LiAuF4 (C2/c)
functional: DFT-HSE06
magnetization M: 0.00 μB per atom

KPtBi (P63/mmc), no spin
functional: DFT-HSE06
cell volume per atom: 32.8 Å3/atom

PbHf(PO4)2 (C2/m)
functional: r²SCAN+rVV10
cell volume per atom: 13.8 Å3/atom

K2OsO2Cl4 (I4/mmm)
functional: DFT-r2SCAN
magnetization M: 0.00 μB per atom

MgGa2Te4 (Pc)
functional: DFT-HSE06
calculated band gap Eg: 2.09 eV

LuFe2HfO6 (Pc)
functional: r²SCAN+U
formation enthalpy: -2.85 eV/atom

NaLu2AuO4 (R-3m)
functional: DFT-HSE06
calculated band gap Eg: 3.54 eV

Zn2MnPI3 (Pmm2)
functional: DFT-r2SCAN
magnetization M: 0.00 μB per atom

Li3TiCl6 (Pmma)
functional: DFT-r2SCAN
formation enthalpy: -2.00 eV/atom

α-SnS (Pnma)
functional: rev-vdW-DF2
mass per unit volume: 5.13 g cm⁻³
ΔE vs. competing phases: 6 meV atom⁻¹
lab value: density = 5.27 g/cm³

Li2MgAl (Fm-3m)
functional: DFT-r2SCAN
cell volume per atom: 17.1 Å3/atom

KBa3Ag4O8 (I4/mmm)
functional: DFT-r2SCAN
weight fraction released as O2 in the first step: 1.6 %

Pb2CuO2Cl2 (I4/mmm)
functional: r²SCAN+rVV10
mass per unit volume: 7.70 g cm⁻³
ΔE vs. competing phases: 29 meV atom⁻¹
cohesive energy per atom: 3.89 eV/atom

FeO (C2/m)
functional: r²SCAN+U
average altermagnetic (AM) splitting of opposite-spin bands: 0.000 eV
maximum altermagnetic splitting ΔE_max: 0.00 eV
current spin polarization along the optimal direction: 0.0 %

CsRu(PO4)2 (P-3)
functional: DFT-r2SCAN
formation enthalpy: -2.00 eV/atom

BaCuGe2O6 (Ama2)
functional: DFT-r2SCAN
maximum local magnetic moment: 0.68 μ_B
magnetic polarization J: 0.00 T
energy of the lowest non-ferromagnetic order relative to the ferromagnetic state: -11 meV per magnetic atom

RhB (P63/mmc)
functional: DFT-r2SCAN
calculated band gap Eg: 0.00 eV

SrNb2O6 (Pmm2)
functional: DFT-r2SCAN
formation enthalpy: -3.06 eV/atom

Cs2CuAuCl6 (I4/mmm)
functional: DFT-HSE06
calculated Eg (direct): 1.58 eV
mass per unit volume: 3.97 g cm⁻³
ΔE vs. competing phases: 20 meV atom⁻¹

CoZn (Fd-3m)
functional: DFT-r2SCAN
formation enthalpy: 0.04 eV/atom

Ca3N2 (I4/mmm)
functional: DFT-r2SCAN
maximum local magnetic moment: 0.20 μ_B
magnetic polarization J: 0.06 T
absolute DOS spin polarization at EF: 7 %
energy of the lowest non-ferromagnetic order relative to the ferromagnetic state: 3 meV per magnetic atom

Ca3YSb3 (Cc)
functional: r²SCAN+rVV10
magnetization M: 0.00 μB per atom

Sr2ScSbO6 (R-3)
functional: G0W0 with spin-orbit coupling
calculated band gap Eg: 6.59 eV

Heusler Co2TaAl, compare: mixture
functional: LDA against the same mixture
E(compound) − E(competing-phase mixture) in DFT-LDA: -66 meV atom⁻¹

K2PtSe6 (C2/c), NM calculation
functional: r²SCAN+rVV10
formation enthalpy: -0.59 eV/atom

Na3AgO2 (Ibam)
functional: DFT-r2SCAN
cell volume per atom: 14.3 Å3/atom
lab value: volume = 14.74 Å³/atom (diffraction)

Y2CoAl6 (Fm-3m)
functional: DFT-PBE
mass per unit volume: 4.03 g cm⁻³
ΔE vs. competing phases: 40 meV atom⁻¹
cohesive energy per atom: 4.27 eV/atom
Fermi-level density of states: 0.30 per eV per atom

Na4Si2As2O3 (P321)
functional: DFT-PBE
calculated band gap Eg: 1.57 eV

SbIBr2Cl8 (P-1)
functional: r²SCAN+D4
frequency of the most intense Raman mode above 50 cm⁻¹: 351 cm^-1
absolute Raman efficiency of the dominant line at wavenumbers greater than 50 cm⁻¹: 6891.6 10⁻⁹ per cm and steradian
total Raman efficiency S_tot for shifts above 50 cm⁻¹ without LO lines: 15643.2 10⁻⁹ per cm and steradian
area of the strongest Raman peak normalized to the total area above 50 cm⁻¹ (LO phonons omitted): 44 %
highest zone-centre vibrational wavenumber excluding the longitudinal-optical (LO) shift: 356 cm^-1

Ba2FeMoO6 (P-6m2)
functional: DFT-r2SCAN
magnetization M: 0.40 μB per atom
lab value: Ba2FeMoO6 (cubic double perovskite): saturation moment per atom = 0.36 μB (polycrystal, slight Fe/Mo disorder, annealed 1300 C, magnetization)

Cu2GeP2 (I-42d), NM calculation
functional: DFT-r2SCAN
cell volume per atom: 16.4 Å3/atom

CoMnTe (F-43m)
functional: DFT-r2SCAN
maximum local magnetic moment: 3.75 μ_B
magnetic polarization J: 0.93 T
absolute DOS spin polarization at EF: 100 %
energy of the lowest non-ferromagnetic order relative to the ferromagnetic state: 34.4 meV per magnetic atom